Simulation summary

When Ca2Zn2O2SeTe (P3m1) is calculated with r²SCAN, the average electron effective mass is 0.23 mₑ.
When YRh2PtB (P4/mmm) is calculated with r²SCAN (remark: doubtful), the phonon-limited basal-plane resistivity at room temperature is 11.68 μΩ-cm, the c-axis ρ_e-ph at room temperature is 28.03 μΩ-cm, the electron-phonon coupling constant λ is 0.050 and the electron MFP at room temperature is 112.7 nm.
When MoCo2 (Immm) is calculated with r²SCAN, the net magnetization is 0.79 μB/atom.
We ran HSE on LaLiSTe (R-3m) and found that its theoretical direct gap E_g,dir is 3.319 eV.
We ran PET-MAD-S 1.6 (machine-learned potential) on CuY3N (Pm-3m) and found that its average volume per atom is 21.2 Å³/atom.
When Mg2NH (R-3m) is calculated with HSE, the theoretical energy band gap is 2.12 eV.
When AgAlO2 (I-42d) is calculated with r²SCAN, the E − E(P63/mmc) is 83.90 meV/atom.
When BaGa (R-3m) (+3% uniaxial strain along [11-20]) is calculated with r²SCAN (remark: without LO-TO splitting), the highest-frequency Γ mode without LO–TO splitting is 211 cm-1.
When Hf2ZrRh (P4/mmm) is calculated with r2SCAN-L, the density of states within about 0.2 eV of the Fermi energy is 0.980 states/eV per atom.
We ran rVV10 on 1T-TiS2 (P-3m1) and found that its minimum optical phonon frequency ω_min at the Γ point (imaginary modes negative) is 106.0 cm-1.
When Cs2CaCd2S4 (C2/m) is calculated with WC, the average electron effective mass is 0.27 mₑ.
When TiNi2 (Cmcm) (+1% uniaxial strain along [010]) is calculated with r²SCAN, the longest Ni–neighbour distance in the first coordination sphere is 2.780 angstrom and the average lateral strain is -0.344 %.
When NaLa2C3O9F (P-6m2) is calculated with r2SCAN+D3(BJ), the static dielectric constant is 9.6.
We ran r²SCAN on Ni2CuTi (I4/mmm) and found that its density of states within about 0.2 eV of the Fermi energy is 0.429 states/eV per atom, its average band velocity magnitude at E_F is 4.106 10⁵ m/s, its Drude plasma energy ħω_p averaged over directions is 4.355 eV, its intraband plasma frequency ω_p (E ∥ ab) is 3.958 eV, its c-axis unscreened plasma energy is 5.056 eV and its product of resistivity and electron mean free path, averaged over directions is 12.20 10⁻¹⁶ Ω m².
We ran r²SCAN on PtCd3 (P4/mmm) and found that its average volume per atom is 19.3 Å³/atom.
When Ag3AuS2 (R32) is calculated with DD-RSH-CAM, the theoretical direct gap E_g,dir is 2.606 eV.
When ordered In0.25Ga0.75P0.75Sb0.25 (P3m1) (at 3 GPa) is calculated with HSE, the average volume per atom is 22.8 Å³/atom.
When TeBiI (P3m1) is calculated with rVV10, the theoretical direct gap E_g,dir is 1.027 eV. In experiments on TeBiI (P-3m1), the band gap is 0.38 eV.
We ran HISS on Ba2Mg3In (R-3m) and found that its minimum optical phonon frequency ω_min at the Γ point (imaginary modes negative) is 75.94 cm-1.
We ran r²SCAN on Mg2Pb2SnS5 (R3m) (at 4 GPa) and found that its lattice parameter a is 3.887 angstrom, its cell length c is 49.11 angstrom, its density is 5.752 g/cc, its mean distance to the closest neighbouring atom is 2.720 angstrom, its shortest center-to-vertex distance in the Pb coordination polyhedron is 2.893 angstrom and its longest Pb–neighbour distance in the first coordination sphere is 2.923 angstrom.
We ran DFT-LDA on W3Se2Te4 (P-6m2) and found that its average volume per atom is 23.3 Å³/atom.
When Sc2SiTe (R-3m) (+2% biaxial strain in the (10-10) plane) is calculated with HSE, the theoretical energy band gap is 0.00 eV.
When TiRhCuSi2 (I-4m2) is calculated with GGA-PBEsol, the C33 is 333.8 GPa, the C44 is 68.30 GPa, the Drude plasma energy ħω_p averaged over directions is 2.839 eV, the intraband plasma frequency ω_p (E ∥ ab) is 2.800 eV, the c-axis unscreened plasma energy is 2.916 eV and the product of resistivity and electron mean free path, averaged over directions is 20.83 10⁻¹⁶ Ω m².
When Sr2GeO4 (P21/m) (at 6 GPa) is calculated with r²SCAN, the longest O–neighbour distance in the first coordination sphere is 1.763 angstrom and the dilatation ΔV/V is -8.369 %.
We ran r²SCAN on BaAuAgSnGe (C2) (remark: doubtful: the cell and its end members may not have kept one structure) and found that its enthalpy of mixing ΔH_mix from the I-4m2 end members BaAuAgGe2 and BaAuAgSn2 is 8.377 meV/atom.
We ran r²SCAN on ordered Mg0.2Zn0.8S (R-3m) and found that its average electron effective mass is 0.24 mₑ.
When La2S2Te (P-3m1) is calculated with r²SCAN, the ΔE_f is -2.36 eV atom⁻¹.
We ran r²SCAN on PdSi2 (I4/mcm) and found that its minimum optical phonon frequency ω_min at the Γ point (imaginary modes negative) is 67.11 cm-1.
When TaZrC (P31m) is calculated with optB86b-vdW, the theoretical energy band gap is 0.00 eV.
We ran HLE17 on BN (P-6m2) and found that its theoretical energy band gap is 5.22 eV. In experiments on BN (P-6m2), the optical gap is 6.04 eV (deep-UV cryogenic micro-photoluminescence of the exciton).
When Ba2AuO2Br (R-3m) is calculated with DFT-LDA (remark: doubtful: it includes the strain energy of another functional's geometry), the ΔE_f is -2.17 eV atom⁻¹.
When anti-ReO3 Cu3N (+2.25% biaxial strain in the (001) plane, other dimensions held) is calculated with r²SCAN, the minimum optical phonon frequency ω_min at the Γ point (imaginary modes negative) is 90.57 cm-1.